First-principles data

TaSe2, sheet
functional: LDA
density of electronic states g(E) within roughly 0.2 eV on either side of the Fermi level: 0.807 states/eV per atom

rock-salt NbC [Fm-3m], -3% biaxial strain in the (111) plane
functional: PBEsol
unit-cell parameter a: 4.395 Å
density: 8.223 g/cm³
avg. NN distance rNN: 2.198 Å
minimum distance from C to its nearest neighbors: 2.198 Å
longest center-to-vertex distance in the C coordination polyhedron: 2.198 Å
strain perpendicular to the (111) plane: 2.331 %
measured: unstrained NbC (face-centred cubic, Fm-3m): density = 7.85 g/cm³; unstrained NbC (γ, fcc (rock-salt), Fm-3m): a = 4.461 Å

CsEuI₃ [P6₃/mmc]
functional: PBE+U
atomic volume: 53.1 Å³/atom

antifluorite Na₂Se
functional: AM05
calculated band gap Eg: 2.29 eV

InFe3Ga2O9 [Cmcm]
functional: r2SCAN
largest atomic spin magnetic moment: 4.010 μB

thenardite (Na2SO4) [Fddd], +1.5% biaxial strain in the (001) plane
functional: PET-OMAD-S (machine-learned potential)
strain energy: 1.490 meV atom⁻¹
avg. in-plane stress (+ = tension): 1.169 GPa

TeMoO6 [P4/mmm], at 2.5 GPa
functional: PBEsol
atomic volume: 13.3 Å³/atom

rhombohedral LaAlO₃ [R-3c], biaxially strained by +3% in the (0001) plane
functional: LDA
calculated minimum direct band gap: 3.900 eV
measured: unstrained LaAlO3 (R-3c): band gap = 5.6 eV (single crystal, optical measurement)

SiC [P-6m2]
functional: r2SCAN
atomic volume: 9.0 Å³/atom
measured: SiC (24-layer polytype, R3m): volume = 10.37 Å³/atom (diffraction)

HfZr₃O₈ [P-4m2], biaxially strained by +1.5% in the (001) plane
functional: PBEsol
electron band mass: 0.78 mₑ

K3Cu3As2 [R-3m], -1.5% biaxial strain in the (0001) plane
functional: LDA
directional harmonic mean hole mass ⟨1/mh*⟩⁻¹: 0.519 mₑ
strain energy: 1.892 meV atom⁻¹
avg. in-plane stress (+ = tension): -0.934 GPa

Ni₉Al₂Ge [P-3m1]
functional: vdW-DF2
remark: doubtful
density of electronic states g(E) within roughly 0.4 eV on either side of the Fermi level: 0.763 states/eV per atom
spin polarisation in the vicinity of the Fermi level: -24.34 %

In₅GaP₆ [Pm], -1.5% strain applied along the [010] axis
functional: PET-OMat-S+D3(BJ) (machine-learned potential)
atomic volume: 24.4 Å³/atom

KNaH₂S₂ [Pm], biaxially strained by -0.5% in the (001) plane
functional: PBE
lowest zone-centre optic mode frequency (negative when imaginary): 45.76 cm^-1
average ε∞: 2.968
polarization-averaged long-wavelength refractive index: 1.723

BeCd2 [Amm2]
functional: PBE
density: 6.690 g/cm³
avg. NN distance rNN: 2.581 Å
unit-cell parameter a: 4.206 Å
unit-cell parameter b: 2.843 Å
length of lattice vector c: 19.42 Å
avg. NN distance at the Cd site (12 neighbors): 3.126 Å

Pb2SnTiO6 [R3m]
functional: B3LYP
calculated minimum direct band gap: 4.236 eV

GaAl₂N₂As [Cm]
functional: PBEsol
density of electronic states g(E) within roughly 0.4 eV on either side of the Fermi level: 0.091 states/eV per atom

Sn₂SSe₃, freestanding sheet
functional: PBE
electron affinity χ: 5.27 eV

ilmenite-type MnSnO3 [R-3], +3% biaxial strain in the (0001) plane, other dimensions held
functional: mBJ
largest atomic spin magnetic moment: 4.627 μB

Ge₂SSe [R-3m]
functional: r2SCAN
remark: doubtful: the gap is so narrow that the bands may be crossed or inverted
calculated minimum direct band gap: 0.032 eV
measured: Ge2SSe (alloy, Pnma): smallest direct gap = 1.38 eV (polarised absorption and photoreflectance)

LiBS₂ [R3m], at 6 GPa
functional: PBE
unit-cell parameter a: 3.286 Å
length of lattice vector c: 18.16 Å
density: 2.402 g/cm³
avg. NN distance rNN: 1.944 Å
minimum distance from B to its nearest neighbors: 1.754 Å
longest center-to-vertex distance in the B coordination polyhedron: 1.754 Å

Hf₂Ta₃WC₆ [C2]
functional: SevenNet-l3i5 (machine-learned potential)
atomic volume: 11.5 Å³/atom

AlBN2 [P3m1]
functional: rev-vdW-DF2
calculated band gap Eg: 0.00 eV

Li₂TaSbO₆ [P4/m], at 12 GPa
functional: SCAN
calculated minimum direct band gap: 3.093 eV